{"compound": "ordered Na0.5Li0.5Cl", "space_group": "P4/mmm", "system": "(110) facet, 5.4-Å-thick slab", "method": "HSE06", "valence band maximum below the vacuum level [eV]": 7.9}
{"compound": "manganese oxide MnO", "space_group": "R-3m", "system": "point defect N_O, 1 of 14 replaced", "method": "r²SCAN", "substitution energy [eV]": 3.5}
{"compound": "HgCdSTe", "space_group": "P3m1", "method": "PET-MAD-S 1.6+D3(BJ) (machine-learned potential)", "average volume per atom [Å³/atom]": 30}
{"compound": "ordered InP0.8Sb0.2", "space_group": "R3m", "system": "(11-20) facet, 6.4-Å-thick slab", "method": "vdW-DF-cx", "EA [eV]": 4.5}
{"compound": "ordered AlP0.75As0.25", "space_group": "R3m", "method": "PBE", "computed largest gap near E_F [eV]": 1.344, "computed energy gap between occupied and unoccupied states [eV]": 1.344}
{"compound": "ordered SnS1.4Se0.6", "system": "2D sheet", "method": "HSE03", "computed E_g [eV]": 1.6}
{"compound": "Zr7HfC2N6", "space_group": "Pm", "method": "revTPSS", "remark": "doubtful: it includes the strain energy of another functional's geometry", "enthalpy of mixing ΔH_mix from the R-3m end members Hf4CN3 and Zr4CN3 [meV/atom]": 2.216}
{"compound": "hexagonal Na3Sb", "space_group": "P63/mmc", "system": "(0001) facet, 19.1-Å-thick slab", "lab value": "bulk Na3Sb (α, P63/mmc): band gap = 1.1 eV", "method": "HSE06@PBE", "computed E_g [eV]": 1.1}
{"compound": "D019 GaFe3", "lab value": "GaFe3 (Fm-3m): ordered moment = 1.7 μB (for Fe)", "method": "r²SCAN", "electronic DOS in a window of about ±0.2 eV centered on the Fermi energy [states/eV per atom]": 0.503, "spin polarisation near the Fermi level [%]": -34.68, "largest atomic spin magnetic moment [Bohr magnetons]": 2.468}
{"compound": "ordered In0.75Ga0.25Se", "space_group": "Cm", "system": "2D sheet, 1 monolayer", "method": "SevenNet-0+D3(BJ) (machine-learned potential)", "ΔE_f [eV/atom]": -0.4}
{"compound": "BaMoS4", "space_group": "I41/a", "system": "(001) surface, 12.2 Å film", "method": "HSE06@PBE", "computed E_g [eV]": 2.2}
{"compound": "HfZrCu", "space_group": "I4mm", "system": "(100) surface, 9.5 Å film", "method": "PBE", "computed E_g [eV]": 0.0}
{"compound": "magnesium zinc oxide Mg2ZnO3", "space_group": "P-3m1", "system": "(11-20) facet, 7.5-Å-thick slab", "method": "PBEsol", "EA [eV]": 3.4}
{"compound": "hafnium zirconium titanium nitride HfZrTiN3", "space_group": "Imm2", "system": "point defect Ti_Zr^{0}, 30-atom simulation cell", "method": "SCAN", "electronic DOS in a window of about ±0.4 eV centered on the Fermi energy [states/eV per atom]": 0.386}
{"compound": "LiMg5 intermetallic", "space_group": "P-62m", "method": "r²SCAN", "remark": "doubtful: it includes the strain energy of another functional's geometry", "ΔE_f [eV/atom]": 0.0}
{"compound": "fluorite-type SrF2", "system": "point defect Ag_Sr, 1 of 8 replaced", "method": "r²SCAN", "net spin magnetisation per cell [Bohr magnetons]": 1, "largest atomic spin magnetic moment [Bohr magnetons]": 0.624}